When TaNb₂VO₁₀ [P-4] (-2.4% biaxial strain in the (001) plane) is calculated with DFT-PBEsol, the cell parameter a is 6.673 angstrom, the lattice parameter c is 4.106 angstrom, the mass density is 5.247 g/cc, the nearest-neighbor distance averaged over all atoms is 1.772 angstrom, the shortest center-to-vertex distance in the V coordination polyhedron is 1.714 angstrom and the longest V–X distance (X = first-shell neighbor) is 1.714 angstrom. We ran MACE-MPA-0 (machine-learned potential) on Zr₃WRu₂Si₃ [Amm2] (+0.5% biaxial strain in the (100) plane) and found that its volume per atom is 16.3 Å³/atom. We ran rev-vdW-DF2 on HfSn₂S₃Se₃ [Cm] and found that its heat of formation is -0.75 eV/atom. When LuY [P-6m2] is calculated with DFT (LDA), the volume per atom is 28.2 Å³/atom. When wurtzite zinc oxide (-0.5% uniaxial strain along [0001]) is calculated with DFT-PBE (remark: doubtful), the mean electronic dielectric constant ε∞ is 5.600. In experiments on unstrained ZnO (wurtzite, P63mc), the electronic permittivity is 3.75. We ran optB88-vdW on W₃ZrSi₅ [Cm] and found that its density of states within about 0.2 eV of the Fermi energy is 0.373 states/eV per atom. We ran DFT-PBE on ScIn₂GaN₄ [P3m1] (at 5 GPa) and found that its volume change is -3.409 %. We ran DFT-PBE on Li2NbPO6 [R3] and found that its C33 is 116.0 GPa, its C44 is 17.98 GPa, its Poisson's ratio νH in the Hill approximation is 0.296, its polycrystalline longitudinal sound velocity is 6.133 km/s, its polycrystalline shear wave velocity is 3.299 km/s and its ΘD (elastic) is 511.6 K. We ran rVV10 on W₂Mo₂Te₅SSe₂ [Cm] (-1.2% biaxial strain in the (100) plane) (remark: doubtful) and found that its electron effective mass is 0.52 m_0. When ScGe₂InTe₅ [P3m1] (at 1 GPa) is calculated with optB88-vdW, the theoretical band gap is 0.00 eV. We ran DFT (r2SCAN) on TiVWGe₆ [P2] (remark: doubtful: it includes the strain energy of another functional's geometry) and found that its heat of formation is -0.12 eV/atom. When rock-salt PbSe [Fm-3m] is calculated with DFT-PBE, the volume per atom is 30.1 Å³/atom. In experiments on it, the volume is 28.45 Å³/atom (120 K, diffraction). We ran DFT (LDA) on InAl2GaS6 [R3] (+2.4% biaxial strain in the (11-20) plane) and found that its theoretical smallest direct gap is 1.446 eV. When Hg₃Zn₅S₈ [Pm] (+3% uniaxial strain along [010]) is calculated with DFT-PBE, the electron effective mass is 0.13 m_0. When copper monotelluride (CuTe) [F-43m] is calculated with DFT-PBEsol (remark: without LO-TO splitting), the highest Γ-point phonon frequency is 192 cm⁻¹. We ran DFT (LDA) on rock-salt zirconium nitride [Fm-3m] and found that its heat of formation is -2.19 eV/atom. In experiments on it, the formation enthalpy is -87 kcal/mol (298 K).